When the neutral Sc vacancy (4-fold site) in Sc2I3 (#12) (supercell of 30 atoms, under scandium-rich conditions) is calculated with r2SCAN+D3(BJ), the formation energy is 2.43 eV.
When La4PtSeTeS (#74) is calculated with HSE06 hybrid DFT (remark: doubtful: it includes the strain energy of another functional's geometry), the formation energy per atom is -1.81 eV atom⁻¹.
When a sheet of GaTe (#166) (1-layer) is calculated with HSE06+D3, the computed Eg (direct) is 2.467 eV. Measurements on GaTe (P63/mmc) find a smallest direct gap of 1.45 eV (film, optical transmission).
We ran r2SCAN meta-GGA on MgPd5Zn2 (#139) and found that its average DOS within approximately ±0.4 eV of the Fermi level is 0.237 states/eV per atom.